Simulation summary

HSEsol predicts that HfTaNb2Ni4Si8 in I4mm (spins alternating (101) planes) has a calculated energy gap of 0.00 eV. LDA predicts that a sheet of SnTe has an electron effective mass of 0.07 m_0. GGA-PBEsol predicts that In2B4P3Sb3 in #156 has a DOS near E_F (about ±0.4 eV) of 0.208 states/eV per atom. GGA-PBEsol predicts that a sheet of GaB3N2P2 (-2% uniaxial strain in its plane, at right angles to a shortest lattice vector) has a strain energy of 5.112 meV atom⁻¹ and an in-plane uniaxial stress (+ tensile, − compressive) of -4.014 N/m. r²SCAN predicts that MgCdSTe in #38 (remark: doubtful: it relaxed to a cell whose proportions differ from the given one's by over 8%) has a volume of 25.0 Å^3/atom. HISS predicts that yttrium carbide (Y2C) in #166 has a K_0 of 73 GPa. GGA-PBEsol gives the Hf-Mn-Rh compound Hf5MnRh4 in #123 (remark: without LO-TO splitting) a highest phonon wavenumber at q = 0 (without LO–TO splitting) of 235 cm-1. PET-OMat-S (machine-learned potential) gives La8P2Te4SeS in #12 (remark: without LO-TO splitting) a highest phonon wavenumber at q = 0 (without LO–TO splitting) of 256 cm-1. PET-OMat-S (machine-learned potential) gives HfMnPtRh in F-43m (remark: without LO-TO splitting) a highest phonon wavenumber at q = 0 (without LO–TO splitting) of 180 cm-1. AM05 gives Hg3HfSe2Br6 in P21/c (+2.25% shear strain between [100] and [010]) (remark: doubtful) a reciprocal of the direction-averaged inverse hole effective mass of 2.370 m_0. WC gives magnesium hafnium nitride (MgHf2N) in #166 (started as R-3m) a DOS near E_F (about ±0.2 eV) of 0.635 states/eV per atom and a mean Fermi speed of 3.423 10⁵ m/s. MS2 gives LiGaO2 in R-3m an electron effective mass of 0.33 m_0. r²SCAN gives vanadium palladium nitride (VPdN2) in #122 a DOS near E_F (about ±0.2 eV) of 0.681 states/eV per atom. GGA-PBEsol gives Ga2B3N5 in #8 (-0.75% biaxial strain in the (010) plane) a calculated energy gap of 2.94 eV. rSCAN predicts that scandium nickel oxide (ScNiO3) in #161 has a calculated energy gap of 0.00 eV. SCAN predicts that tantalum titanium tungsten carbide (Ta3TiW2C3) in #156 (remark: doubtful: it includes the strain energy of another functional's geometry) has an E_form of -0.45 eV per atom. optPBE-vdW predicts that the Ti-Ir-Cu-In compound TiIrCuIn in #216 has a K_0 of 155 GPa. HSE06 predicts that the Mn-Co compound Mn4Co5 in #139 (+1.2% uniaxial strain along [100]) has a calculated energy gap of 0.00 eV. GGA-PBEsol gives lithium nickel nitride (Li4NiN2) in #71 (remark: not the ground state) a volume of 12.1 Å^3/atom. OFR2 gives B2 MnPd (remark: not the ground state; doubtful) a mean Fermi speed of 5.320 10⁵ m/s. optPBE-vdW gives FeCo2Sn in P4/mmm (+1.6% biaxial strain in the (001) plane, other dimensions held) a net magnetic moment μ of 1.37 μ_B/atom. Measurements on FeCo2Sn (Fm-3m) find a saturation moment per atom of 1.295 μB (film, 5 K, magnetometry). SCAN gives hafnium tantalum carbide (HfTa2C) in #65 (remark: doubtful: it includes the strain energy of another functional's geometry) an E_form of -0.47 eV per atom. GGA-PBEsol predicts that the Mn-Pd-Ni-Ga compound MnPdNiGa in #119 (+2% biaxial strain in the (001) plane) has a net magnetic moment μ of 1.02 μ_B/atom. GGA-PBEsol predicts that La2NiSn in Pnma has a volume of 26.8 Å^3/atom.